Simulation summary

[WC] WCoCa₂O₆ (Fm3̄m): average volume per atom = 11.7 Å3/atom [experiment: WCoCa2O6 (P21/c): volume 11.67 Å³/atom (diffraction)]
[optB86b-vdW] HfCo₂Si₂ (I4/mmm): near-Fermi-level density of states (DOS, window half-width ≈ 0.4 eV) = 0.558 states/eV per atom
[optB88-vdW] CuYSe₂ (P2₁/c), neutral lithium in an interstitial position (Liᵢ), pure-element reservoirs, 32-atom supercell (remark: doubtful: it includes the strain energy of another functional's geometry): defect formation enthalpy ΔH_f = 0.13 eV
[HSE06] Al₈RhY₂ (P4/mmm), zinc substituting for aluminum (ZnAl) (site 3 of 3), 6.25% Zn-doped: near-Fermi-level density of states (DOS, window half-width ≈ 0.4 eV) = 0.257 states/eV per atom
[r2SCAN] NbTaK₂O₆ (Cm), neutral oxygen vacancy (VO) (site 2 of 4), pure-element reservoirs, 30-atom supercell: defect formation enthalpy ΔH_f = 6.32 eV
[LDA] ordered WS₀.₅Te₁.₅ (Pm), 2D slab, 1-layer slab (remark: doubtful): workfunction = 5.14 eV
[HSE06] AuCu3 (Pmmm), neutral Cu vacancy (next to 2 Au and 10 Cu), 32-atom cell: near-Fermi-level density of states (DOS, window half-width ≈ 0.4 eV) = 0.234 states/eV per atom
[r2SCAN] NiCaSi₃ (I4mm): length of lattice vector a = 4.060 Å, cell parameter along the c axis = 9.667 Å
[PBEsol] ordered Mg₂Si₀.₂₅Ge₀.₇₅ (Pm3̄m): calculated electronic gap between occupied and empty levels = 0.029 eV
[MS-PBEl] SrBeSbH (P3m1), (11-20) surface, 8.4 Å film (remark: doubtful: it includes the strain energy of another functional's geometry): surface energy γ = 0.66 J/m2
[PBEsol] ZnSnAsSb (Cc), (010) surface, 12.9 Å film: ionization potential (IP) = 4.65 eV
[OFR2] Pt₂RbKF₁₂ (R3̄m): near-Fermi-level density of states (DOS, window half-width ≈ 0.4 eV) = 0.921 states/eV per atom